* Ni3SnIn2 (P-6m2): DFT (PBEsol) (remark: without LO-TO splitting) top optical phonon 253 cm⁻¹
* cubic ZnTe, +0.8% biaxial strain in the (001) plane: PBE+D3(BJ) (remark: without LO-TO splitting) top optical phonon 196 cm⁻¹ [experiment: unstrained ZnTe (zinc blende, F-43m): highest zone-centre phonon 177 cm⁻¹ (single crystal, 300 K, off-resonance Raman)]
* MgGeN2 (P3m1): SevenNet-l3i5 (machine-learned potential) (remark: without LO-TO splitting) top optical phonon 778 cm⁻¹
* HfVNb2N4 (P-6m2): DFT (PBEsol) (remark: without LO-TO splitting) top optical phonon 671 cm⁻¹
* Heusler ScPd2In (Fm-3m): DFT-LDA (remark: without LO-TO splitting) top optical phonon 220 cm⁻¹
* Pt2CuAl (I-4m2): r2SCAN meta-GGA (remark: without LO-TO splitting) top optical phonon 232 cm⁻¹
* chalcopyrite CuAlS2: DFT (PBEsol) (remark: without LO-TO splitting) top optical phonon 436 cm⁻¹ [experiment: highest zone-centre phonon 446 cm⁻¹ (single crystal, 300 K, Raman scattering)]
* LiCu2Al (Fm-3m): PET-OMAD-S (machine-learned potential) (remark: without LO-TO splitting) top optical phonon 431 cm⁻¹
* C54-TiSi2, at 12 GPa: PET-OMAD-S (machine-learned potential) (remark: without LO-TO splitting) top optical phonon 480 cm⁻¹
* D022 VAl3, -2.4% uniaxial strain along [110]: MACE-MPA-0 (machine-learned potential) (remark: without LO-TO splitting) top optical phonon 368 cm⁻¹
* B2 MgAg (Pm-3m), at 2.5 GPa: EAM (force field) (remark: without LO-TO splitting) top optical phonon 251 cm⁻¹
* NbMo (Cmme): MACE-MPA-0 (machine-learned potential) (remark: without LO-TO splitting) top optical phonon 238 cm⁻¹
* B3 BeSe: DFT (PBEsol) (remark: without LO-TO splitting) top optical phonon 510 cm⁻¹ [experiment: BeSe (F-43m): highest zone-centre phonon 501 cm⁻¹ (film, Raman scattering)]
* TlGaSe2 (I4/mcm), on the lattice of TlInSe2: PET-OMAD-S (machine-learned potential) (remark: without LO-TO splitting) top optical phonon 243 cm⁻¹
* B4 ZnO, at 7.5 GPa: DFT (PBEsol) (remark: without LO-TO splitting) top optical phonon 567 cm⁻¹ [experiment: ZnO (P63mc): highest zone-centre phonon 552 cm⁻¹ (the silent B1 mode, at 10 K, by inelastic neutron scattering, on a single crystal)]
* HfNbGe2 (P4/mmm): PET-MAD-S 1.6 (machine-learned potential) (remark: without LO-TO splitting) top optical phonon 254 cm⁻¹
* zinc-blende CdTe, +3% biaxial strain in the (001) plane: DFT (PBEsol) (remark: without LO-TO splitting) top optical phonon 138 cm⁻¹ [experiment: unstrained CdTe (F-43m): highest zone-centre phonon 141 cm⁻¹ (Raman scattering)]
* AlB2-type ScB2 (P6/mmm), +1.6% biaxial strain in the (10-10) plane: DFT (PBEsol) (remark: doubtful; without LO-TO splitting) top optical phonon 771 cm⁻¹
* ordered In0.5Al0.5Sb (P-4m2), -0.75% biaxial strain in the (001) plane: DFT (PBEsol) (remark: without LO-TO splitting) top optical phonon 311 cm⁻¹
* zinc-blende ZnS (F-43m), +2.4% biaxial strain in the (001) plane: DFT (PBEsol) (remark: without LO-TO splitting) top optical phonon 274 cm⁻¹ [experiment: unstrained ZnS (F-43m): highest zone-centre phonon 277.5 cm⁻¹ (16 K, Raman scattering)]
* L11 PtCu (R-3m), +2% biaxial strain in the (0001) plane: DFT (PBEsol) (remark: without LO-TO splitting) top optical phonon 248 cm⁻¹
* Ga2BAs2Sb (I-4m2): DFT (PBEsol) (remark: without LO-TO splitting) top optical phonon 550 cm⁻¹
* NiAgCu2 (P4/mmm): DFT (PBEsol) (remark: without LO-TO splitting) top optical phonon 248 cm⁻¹
* zinc-blende ZnSe: Stillinger-Weber (force field) (remark: without LO-TO splitting) top optical phonon 338 cm⁻¹ [experiment: highest zone-centre phonon 205 cm⁻¹ (zinc blende, powder, 300 K, Raman scattering)]
* rock-salt TiC, at 9 GPa: AM05 (remark: without LO-TO splitting) top optical phonon 578 cm⁻¹
* rutile SnO2 (P4_2/mnm): DFT (PBEsol) (remark: without LO-TO splitting) top optical phonon 735 cm⁻¹ [experiment: highest zone-centre phonon 777 cm⁻¹ (rutile, single crystal, B2g mode)]
* LiH (Fm-3m), at 10 GPa: DFT-LDA (remark: without LO-TO splitting) top optical phonon 830 cm⁻¹ [experiment: LiH (Fm-3m) at ambient pressure: highest zone-centre phonon 592 cm⁻¹ (zone-centre TO phonon)]
* AlBN2 (R3m), -1% uniaxial strain along [0001]: DFT (PBEsol) (remark: without LO-TO splitting) top optical phonon 1041 cm⁻¹
* CaC2-I (I4/mmm), +1% uniaxial strain along [110]: DFT (PBEsol) (remark: without LO-TO splitting) top optical phonon 1862 cm⁻¹ [experiment: unstrained CaC2 (I4/mmm): highest zone-centre phonon 1860 cm⁻¹ (powder)]
* B1 PbSe, at 8 GPa: PET-OMAD-S (machine-learned potential) (remark: without LO-TO splitting) top optical phonon 101 cm⁻¹ [experiment: PbSe (Fm-3m) at ambient pressure: zone-centre TO phonon 44 cm⁻¹ (300 K)]
* rock-salt ScS (Fm-3m), +1% biaxial strain in the (111) plane: PET-MAD-S 1.6 (machine-learned potential) (remark: without LO-TO splitting) top optical phonon 319 cm⁻¹
* AlYO3 (P3m1): SCAN (remark: without LO-TO splitting) top optical phonon 769 cm⁻¹